According to DD-RSH-CAM with spin-orbit coupling, Rb2GeSe3 [C2/m] has a calculated Eg^dir − Eg (DD-RSH-CAM) of 0.10 eV.
According to r2SCAN+rVV10, Rb2Ag2ZrS4 [C222] has a magnetization M of 0.00 μ_B/atom.
At the r2SCAN+rVV10 level, CuNbTe2 [P63mc] shows a magnetization M of 0.00 μ_B/atom.
According to DFT-HSE06, TlOs(PO4)2 [P-3] has a ΔHf of -1.73 eV per atom.
According to DFT-HSE06, Ba2MgSb2 [Ibam] has a calculated bandgap energy of 1.17 eV.
At the DD-r2SCANH with spin-orbit coupling level, orthorhombic Bi2S3 shows a DD-r2SCANH minimum direct gap minus fundamental gap of 0.02 eV.
At the r2SCAN+rVV10 level, RhTe6Cl3 [R-3c] shows a calculated bandgap energy of 1.64 eV.
At the DFT-HSE06 level, WSeS [R3m] shows a calculated bandgap energy of 1.34 eV. Experimentally, WSeS (P3m1) has an optical gap of 1.89 eV (film, 1 layer, 4 K, reflectance contrast and photoluminescence).
At the DFT-r2SCAN level, Sr2Cr3As2O2 [I4/mmm] shows a ΔHf of -1.56 eV per atom.
At the r2SCAN+rVV10 level, ordered TlBr0.5Cl0.5 [R-3m] shows a density ρ of 6.40 g/cm3, an energy above the convex hull of competing phases of 36 meV atom⁻¹ and a cohesive energy (E_coh) of 2.92 eV per atom.
According to DFT-r2SCAN, KC2N3 [C2] has a calculated bandgap energy of 4.91 eV.
According to DFT-r2SCAN, Lu2ThWO8 [I-4] has a ΔHf of -3.43 eV per atom.
According to DFT-PBE, KTb2CuSe4 [Cmcm] has a volume of 26.2 Å^3/atom.
At the DFT-r2SCAN level, LaRhB [P213] shows a volume of 17.8 Å^3/atom.
According to DFT-r2SCAN, MnTiN [P4/nmm] has a magnetization M of 0.00 μ_B/atom.
At the DFT-r2SCAN level, Mg3Nb6O11 [P-3m1] shows a calculated bandgap energy of 0.50 eV.
According to DFT-r2SCAN, Ba(CN)2 [P42/nmc] has a density ρ of 2.91 g/cm3 and a cohesive energy (E_coh) of 5.78 eV per atom.
According to r2SCAN+rVV10, Sr2HgWO6 [I4/m] has a magnetization M of 0.00 μ_B/atom.
According to DFT-HSE06, ordered Sn0.5Ge0.25Si0.25 [I-42d] has a calculated bandgap energy of 0.59 eV.
At the DFT-HSE06 level, β-B2O3 shows a ΔHf of -2.47 eV per atom. In the lab, B2O3 (phase not stated) shows a formation enthalpy of -1273 kJ/mol (298 K).
According to DFT-r2SCAN, ReOsAl2 [P4/nmm] has a ΔHf of -0.46 eV per atom.
At the r2SCAN+U level, Ac2CoInO6 [C2/m] shows a ΔHf of -2.68 eV per atom.
According to r2SCAN+rVV10, PdTeSe4 [P-1] has a magnetization M of 0.00 μ_B/atom.
At the DFT-r2SCAN level, MgZn2-type KAu2 shows a density ρ of 10.51 g/cm3, an energy above the convex hull of competing phases of -1 meV atom⁻¹, a cohesive energy (E_coh) of 2.90 eV per atom and a density of states at the Fermi energy of 0.23 per eV per atom.
At the optB86b-vdW level, Cs3TlTeS [Pmn21] shows a ΔHf of -0.95 eV per atom.
At the DFT-PBE level, Rb2CuAs [Cmcm] shows a magnetization M of 0.00 μ_B/atom.
At the HSEsol level, Cs2PdI2Br4 [Imm2] shows a volume of 35.8 Å^3/atom. Measurements on Cs2PdI2Br4 (I4/mmm) find a volume of 36.38 Å³/atom (diffraction).
At the DFT-r2SCAN level, K4LiAlO4 [I222] shows a volume of 15.7 Å^3/atom.
According to DFT-HSE06, NaScS2 [R-3m] has a ΔHf of -1.95 eV per atom.
According to HSE06, on r2SCAN+rVV10's cells, Tl2Hf3Se4Br6 [P-3] has a HSE06 band gap change under 1% in-plane tensile strain of 154 meV.
According to DFT-r2SCAN, Sr4Co2Ti2O11 [I4/mmm] has a volume of 12.0 Å^3/atom.
According to rev-vdW-DF2, AgSn2P2 [R-3m] has a magnetization M of 0.00 μ_B/atom.